{"compound": "PtTe2", "system": "sheet", "method": "r2SCAN", "ionization potential [eV]": 4.92}
{"compound": "InGaAs2", "space_group": "P-4m2", "system": "on the lattice of InGaP2", "method": "LDA", "calculated band gap [eV]": 0.57, "experiment": "unstrained Ga0.5In0.5As (alloy, F-43m): band gap 0.81 eV"}
{"compound": "B2 AgCd", "method": "PBEsol", "elastic constant C44 [GPa]": 58.15, "Poisson's ratio (Hill average)": 0.405}
{"compound": "Bi₃OTe₂", "space_group": "P3̄m1", "method": "HSE06", "calculated band gap [eV]": 0.00}
{"compound": "EuB₆ (europium hexaboride)", "space_group": "Pm3̄m", "method": "PBEsol", "largest spin moment on one atom [μB]": 6.633}
{"compound": "spinel nickel germanate", "method": "LDA", "calculated band gap [eV]": 0.48}
{"compound": "CuBiNF", "space_group": "P3m1", "method": "optB88-vdW", "hole mass (harmonic mean over directions) [m_e]": 2.384}
{"compound": "CoNi6Cu", "space_group": "P4/mmm", "system": "-0.8% uniaxial strain along [001]", "method": "optB88-vdW", "net magnetic moment [μB per atom]": 0.61}
{"compound": "GaAl6N7", "space_group": "R3m", "method": "r²SCAN+D3(BJ)", "hole mass (harmonic mean over directions) [m_e]": 0.730}
{"compound": "SeTaTe", "system": "free-standing 2D crystal", "method": "MACE-MPA-0 (machine-learned potential)", "remark": "without LO-TO splitting", "highest zone-center phonon frequency [cm⁻¹]": 237}
{"compound": "Ti4NbN5", "space_group": "I4/m", "method": "PET-OMat-S (machine-learned potential)", "lowest optical phonon at the zone centre (negative if imaginary) [cm⁻¹]": 133.8}
{"compound": "RuCu2Al6", "space_group": "I4/mmm", "method": "PBEsol", "density of states within about 0.2 eV of the Fermi level [states/eV per atom]": 0.396}
{"compound": "MgSnN2", "space_group": "R3m", "method": "PBE", "volume [Å³ per atom]": 14.4}
{"compound": "C₅Mo₂TaW₂", "space_group": "P3m1", "system": "[0001]–[11̄00] shear strain: +3%", "method": "r2SCAN", "density of states within about 0.4 eV of the Fermi level [states/eV per atom]": 0.278, "energy relative to the unstrained cell [meV/atom]": 7.148, "shear stress [GPa]": 7.159}
{"compound": "RbAu", "space_group": "Pm-3m", "system": "-3% biaxial strain in the (001) plane", "method": "revPBE", "energy relative to the unstrained cell [meV/atom]": 5.201, "mean in-plane stress, positive in tension [GPa]": -0.795}
{"compound": "InLa₂", "space_group": "P6₃/mmc", "method": "PBEsol", "formation energy [eV per atom]": -0.37}
{"compound": "FeNi", "space_group": "R3̄m", "system": "(0001) in-plane biaxial strain of +1%", "method": "PBE", "volume [Å³ per atom]": 11.5, "experiment": "unstrained FeNi (P4/mmm): volume 11.49 Å³/atom (diffraction)"}
{"compound": "Ti2AuCuSi4", "space_group": "P-4m2", "method": "PBEsol", "density [g/cm³]": 6.862, "mean distance to the nearest neighbour [Å]": 2.570, "lattice constant a [Å]": 3.622, "lattice constant c [Å]": 8.643, "mean distance from the Ti site to its 12 nearest neighbours [Å]": 2.758}
{"compound": "TiBr₂ (titanium dibromide)", "system": "free-standing 2D crystal, uniaxial strain εxx = -1.2%, x ∥ shortest lattice vector", "method": "r2SCAN", "lattice constant a [Å]": 3.387, "lattice constant b [Å]": 6.212, "mean distance to the nearest neighbour [Å]": 2.598, "height between the outermost atoms [Å]": 3.803, "shortest distance from Br to its first shell of neighbours [Å]": 2.577, "longest distance from Br to its first shell of neighbours [Å]": 2.856}
{"compound": "Co₂GeNi₂Si₃", "space_group": "Pm", "method": "r2SCAN", "remark": "doubtful: it includes the strain energy of another functional's geometry", "formation energy [eV per atom]": -0.37}
{"compound": "S₃TaTeZr", "space_group": "P3m1", "system": "same cell size and shape as TaMoS₃Te", "method": "r²SCAN+D3(BJ)-ATM", "density of states within about 0.2 eV of the Fermi level [states/eV per atom]": 0.777}
{"compound": "SnSb (tin antimonide)", "space_group": "P6̄m2", "method": "PBE", "density of states within about 0.2 eV of the Fermi level [states/eV per atom]": 0.559}
{"compound": "Ba₂O₆TiZr", "space_group": "Amm2", "system": "(001) in-plane biaxial strain of +3%", "method": "PBE", "calculated band gap [eV]": 2.71, "experiment": "unstrained Ba2O6TiZr (alloy, Pm-3m): band gap 3.3 eV (diffuse reflectance)"}
{"compound": "NbP₂Ta", "space_group": "C2", "method": "PET-OMat-S (machine-learned potential)", "lowest optical phonon at the zone centre (negative if imaginary) [cm⁻¹]": 111.8}
{"compound": "Ir₂Pd", "space_group": "I4/mmm", "method": "PET-MAD-S 1.6 (machine-learned potential)", "remark": "without LO-TO splitting", "highest zone-center phonon frequency [cm⁻¹]": 189}
{"compound": "Fe7Co5Ni2", "space_group": "Cmmm", "system": "+6.75% shear strain between [100] and [001]", "method": "PBE", "net magnetic moment [μB per atom]": 2.11}
{"compound": "CaO₁₀P₂V₂", "space_group": "Fdd2", "method": "r2SCAN", "calculated gap between filled and empty bands at the mesh's k-points, which can be wider than the band gap (0 if under 0.1 eV) [eV]": 0.86}
{"compound": "3R-molybdenum diselenide", "method": "GFN1-xTB (tight binding)", "remark": "doubtful: it relaxed to a cell whose proportions differ from the given one's by over 8%", "calculated smallest direct gap [eV]": 1.206, "experiment": "MoSe2 (P63/mmc): smallest direct gap 1.54 eV (spectroscopic ellipsometry)"}
{"compound": "Ti3C2Sn MAX phase", "space_group": "P63/mmc", "method": "WC", "density of states within about 0.4 eV of the Fermi level [states/eV per atom]": 0.330}
{"compound": "AsClV", "space_group": "Amm2", "system": "ε_[001] = -0.8%, uniaxial", "method": "PBE+D3(BJ)", "density of states within about 0.4 eV of the Fermi level [states/eV per atom]": 0.701, "largest spin moment on one atom [μB]": 1.305, "energy relative to the unstrained cell [meV/atom]": 0.267, "uniaxial stress, positive in tension [GPa]": -0.603}
{"compound": "WSbI", "space_group": "P-6m2", "method": "r2SCAN", "density of states within about 0.2 eV of the Fermi level [states/eV per atom]": 0.878}
{"compound": "β′-AgZn", "method": "optB88-vdW", "bulk modulus [GPa]": 87}